First-principles data

## ZrSSe (space group P3m1, trigonal), at 4.5 GPa
PBE0 results
calculated band gap: 1.49 eV
observed: ZrSSe (P-3m1): band gap 1.46 eV (single crystal, n-type, approximate)

## β-beryllium nitride, +1.2% biaxial strain in the (0001) plane
HSE06 results
calculated band gap: 4.71 eV
observed: Be3N2 (Ia-3): band gap 3.8 eV (film, ellipsometry)

## MgZnTl2F6 (space group Fm-3m, cubic)
LAK results
calculated band gap: 4.60 eV

## AgCu2PS4 (space group Pmn2_1, orthorhombic), +2.4% uniaxial strain along [010]
r2SCAN results
calculated band gap: 1.53 eV